Calculations on HfZr2O6 (hafnium zirconium oxide) (space group C2, #5) with DFT (r2SCAN) yield a m_e* of 0.62 m_0. Calculations on monoclinic In2Ge2O7 (uniaxially strained by +1% along [010]) with rev-vdW-DF2 yield a m_e* of 0.23 m_0. Calculations on GaAlN2 (space group P3m1) (+2% biaxial strain in the (0001) plane) with PBE+D3(BJ) yield a m_e* of 0.23 m_0. With DFT (PBE), we obtain for HfZrO4 (hafnium zirconium oxide) (space group I41/a, #88) (ε_biax = +3% in the (001) plane) a m_e* of 0.83 m_0. Calculations on ScIn3O6 (scandium indium oxide) (space group P-3m1, #164) with r²SCAN+rVV10 yield a m_e* of 0.27 m_0. With DFT (PBE), we obtain for SnSiO4 (space group F-43m, #216) a m_e* of 0.47 m_0. Calculations on cubic SrTiO3 (space group Pm-3m, #221) (ε_biax = -1.5% in the (111) plane) with DFT (r2SCAN) yield a m_e* of 0.59 m_0. In the lab, SrTiO3 (Pm-3m) shows an electron mass of 1.5 mₑ (a cyclotron mass, at a low temperature, by quantum oscillations, on electron-doped single crystals). Calculations on ScGaB2N4 (space group P-42m, #111) (+1.6% [110] uniaxial strain, lateral dimensions fixed) with DFT (PBE) yield a m_e* of 1.02 m_0. Calculations on Cd4S3Se (space group P3m1, #156) with PBE+D3(BJ) yield a m_e* of 0.11 m_0. With PBE+D3, we obtain for GeSi2N4 (space group Pm, #6) (-3% biaxial strain in (100), no Poisson relaxation) a m_e* of 0.64 m_0. With DFT (PBEsol), we obtain for Pb2TiSnO6 (lead titanium tin oxide) (space group Pmm2, #25) a m_e* of 0.58 m_0. With DFT (LDA), we obtain for Cs2Pt3S2Se2 (space group Fmm2, #42) (uniaxially strained by +1.5% along [100]) (remark: doubtful) a m_e* of 0.95 m_0. With DFT (LDA), we obtain for NaPO3 (space group R3m, #160) a m_e* of 0.58 m_0. Calculations on HfTi3O8 (space group P2) (+1% biaxial strain in the (001) plane) with DFT (r2SCAN) (remark: doubtful) yield a m_e* of 3.45 m_0. With DFT (PBE), we obtain for CrAl3O6 (chromium aluminum oxide) (space group R3, #146) (3 GPa) (remark: doubtful: the k-points may have missed a band edge, or a crossing of bands) a m_e* of 2.79 m_0. With DFT (LDA), we obtain for half-Heusler TaFeSb (ε_biax = +1% in the (001) plane) (remark: doubtful) a m_e* of 0.33 m_0. With DFT (PBE), we obtain for InF3 (space group Pm-3m) a m_e* of 0.40 m_0. Calculations on Pb3ZrTi2O9 (space group Pm) (+2.4% biaxial strain in the (001) plane) with DFT (PBE) (remark: doubtful) yield a m_e* of 1.04 m_0. With DFT (PBEsol), we obtain for RbH2PO3Te (space group Cm, #8) a m_e* of 0.60 m_0. Calculations on a sheet of In5GaSe6 with GLLB-SC yield a m_e* of 0.20 m_0. With DFT (r2SCAN), we obtain for rock-salt SrS (4.5 GPa) a m_e* of 0.39 m_0. With DFT (PBEsol), we obtain for Sr2ScTaO6 (strontium scandium tantalum oxide) (space group P4/mmm, #123) (remark: doubtful) a m_e* of 0.43 m_0. Calculations on RbSn2As3O12 (space group R-3) (on the lattice of RbSn2P3O12) with DFT (PBEsol) yield a m_e* of 0.41 m_0. With rev-vdW-DF2, we obtain for Re2O4Cl5 (space group P1, #1) (+1.5% biaxial strain in (001), no Poisson relaxation) (remark: doubtful) a m_e* of 4.44 m_0.